DFT results

r2SCAN meta-GGA gives tetragonal Ti₂WPd in No. 123 a mean atomic volume of 15.5 A^3/atom.

r2SCAN meta-GGA predicts that rhombohedral Ag₇Hf₆F₃₁ in No. 148 has a mean atomic volume of 12.3 A^3/atom.

r2SCAN meta-GGA predicts that triclinic Cu₂NiSe₄ in No. 2 has a mean atomic volume of 17.9 A^3/atom.

r2SCAN meta-GGA gives hexagonal Sc₂NiAs₂ in No. 186 a mean atomic volume of 17.5 A^3/atom.

r2SCAN meta-GGA predicts that tetragonal CaMg₈Ni₄ in No. 139 has a mean atomic volume of 17.6 A^3/atom.

r2SCAN meta-GGA gives hexagonal NdPdSn in No. 189 a mean atomic volume of 23.1 A^3/atom.

r2SCAN meta-GGA predicts that AgCr2PaO8 in I-4m2 has a mean atomic volume of 13.3 A^3/atom.

r2SCAN meta-GGA predicts that monoclinic Ta₂CrMn₈Al in No. 8 has a mean atomic volume of 14.0 A^3/atom.

r2SCAN meta-GGA predicts that cubic MnCo₃N in No. 221 has a mean atomic volume of 10.5 A^3/atom.

r2SCAN+rVV10 predicts that orthorhombic MgI₂·8H₂O in No. 64 has a mean atomic volume of 11.5 A^3/atom.

r2SCAN+rVV10 predicts that monoclinic InAs₂Se₆ in No. 15 has a mean atomic volume of 30.6 A^3/atom.

r2SCAN meta-GGA gives orthorhombic Cs₃NdMo₃O₁₂ in No. 62 a mean atomic volume of 20.2 A^3/atom. Measurements on it find a volume of 19.86 Å³/atom (diffraction).

r2SCAN meta-GGA gives orthorhombic Sr₂AuGeSi₂ in No. 69 a mean atomic volume of 24.0 A^3/atom.

r2SCAN+rVV10 gives Sb2O3 in Fd-3m a mean atomic volume of 17.1 A^3/atom. In experiments on it, the volume is 17.10 Å³/atom (diffraction).

r2SCAN meta-GGA predicts that triclinic BaSrCmNbO₆ in No. 2 has a mean atomic volume of 15.2 A^3/atom.

r2SCAN+U gives monoclinic La₂Cu₂O₅ in No. 15 a mean atomic volume of 13.0 A^3/atom. In experiments on La2Cu2O5 (Pbam), the volume is 12.52 Å³/atom (296 K, diffraction).